Crystal	Symmetry	Method	Remark	Volume per atom [Å³/atom]	experiment
orthorhombic Rh₂S₃	Pbcn	GGA-PBEsol	-	15	volume = 15.54 Å³/atom (diffraction)
monoclinic GaGeTe	C2/m	PET-OMat-S+D3(BJ) (machine-learned potential)	-	28	-
triclinic GeSbF₅	P1	vdW-DF3-opt2	doubtful: it relaxed to a cell whose proportions differ from the given one's by over 8%	16	-
cubic Ra₂PbTeO₆	Fm3̄m	r2SCAN meta-GGA	-	17	-
tetragonal ErNi₂Ge₂	I4/mmm	PET-OMat-S (machine-learned potential)	-	16	-
tetragonal BiSO	I4/mmm	MACE-MPA-0 (machine-learned potential)	-	19	-
SiTe2	P41212	HSE06 hybrid DFT	doubtful: two programs disagree under PBEsol	34	-
Cu4In2SnSb	Pm	HSEsol+SOC	-	18	-
tetragonal VAu₈	I4/mmm	r2SCAN meta-GGA	not the ground state	17	-
tetragonal Ta₄NbMo	P4/mmm	r2SCAN meta-GGA	-	18	-
monoclinic SrMg₂I₆	C2/m	rev-vdW-DF2	-	38	-
tetragonal MgScPt₆	P4/mmm	HSE06 hybrid DFT	-	15	-